{"formula": "(100) Ni2HfGe2 surface", "sg": "#129", "case": "3.8 Å thick", "xc": "LDA", "mean density of states in a window of roughly ±0.2 eV centred on E_F [states/eV per atom]": 0.672}
{"formula": "ordered MoSe1.5S0.5", "sg": "#2", "xc": "LDA", "remark": "doubtful: it includes the strain energy of another functional's geometry", "ΔH_f [eV/atom]": -0.66}
{"formula": "K2Li2ThS4", "sg": "#12", "case": "P substituting for S (next to 1 Li), 1/16 substitution", "xc": "GGA-PBEsol", "M_tot per cell [μ_B]": 1, "highest spin magnetic moment among all atomic sites [μ_B]": 0.425}
{"formula": "Sn5S8Se2", "sg": "C2/m", "xc": "r2SCAN+D3(BJ)", "ΔH_f [eV/atom]": -0.56}
{"formula": "SrSiO3", "sg": "P-1", "xc": "optPBE-vdW", "remark": "doubtful: it includes the strain energy of another functional's geometry", "ΔH_f [eV/atom]": -3.20, "expt.": "SrSiO3 (C2/c): formation enthalpy -1633.9 kJ/mol (298 K)"}
{"formula": "fluorite-type AuIn2", "xc": "r2SCAN+SOC", "mean density of states in a window of roughly ±0.4 eV centred on E_F [states/eV per atom]": 0.301}
{"formula": "TiV5", "sg": "Cmmm", "xc": "r2SCAN+D3(BJ)", "mean density of states in a window of roughly ±0.2 eV centred on E_F [states/eV per atom]": 1.588}
{"formula": "InGa2Al2N5", "sg": "I4mm", "xc": "HSE06", "calculated E_gap [eV]": 1.63}
{"formula": "orthorhombic calcium metastannate", "xc": "GGA-PBEsol", "atomic volume [Å³ per atom]": 12.4, "expt.": "volume 12.42 Å³/atom (diffraction)"}
{"formula": "In2Al2NAs3", "sg": "#38", "case": "neutral antisite Al on the As sublattice (site 1 of 2), supercell of 32 atoms", "xc": "HSE06", "mean density of states in a window of roughly ±0.4 eV centred on E_F [states/eV per atom]": 0.123}
{"formula": "CrB-type YGe", "sg": "Cmcm", "case": "(110) surface, 3.9 Å film", "xc": "r2SCAN+D3(BJ)", "mean density of states in a window of roughly ±0.2 eV centred on E_F [states/eV per atom]": 1.099}
{"formula": "Rh5Zn4Si", "sg": "P4/mmm", "case": "(110) surface, 8.3 Å film", "xc": "HSE06", "remark": "doubtful: it includes the strain energy of another functional's geometry", "surface energy [J/m²]": 1.80}
{"formula": "(110) Ca5Zn4Ga surface", "sg": "#123", "case": "10.2 Å thick", "xc": "GGA-PBEsol", "mean density of states in a window of roughly ±0.2 eV centred on E_F [states/eV per atom]": 0.720}
{"formula": "Cd5ZnS4Te2", "sg": "#156", "case": "P substituting for Te (site 2 of 2), 1/8 substitution", "xc": "r2SCAN+rVV10", "ΔE_sub [eV]": 0.96}
{"formula": "Mn3Fe3Co", "sg": "R3m", "case": "(11-20) surface, 3.6 Å film", "xc": "GGA-PBEsol", "remark": "not the ground state; doubtful", "mean density of states in a window of roughly ±0.2 eV centred on E_F [states/eV per atom]": 1.070, "spin polarization near E_F [%]": -6.83, "highest spin magnetic moment among all atomic sites [μ_B]": 3.417}
{"formula": "(110) Ba5Ga surface", "sg": "#123", "case": "5.8 Å thick", "xc": "LDA", "mean density of states in a window of roughly ±0.2 eV centred on E_F [states/eV per atom]": 1.220}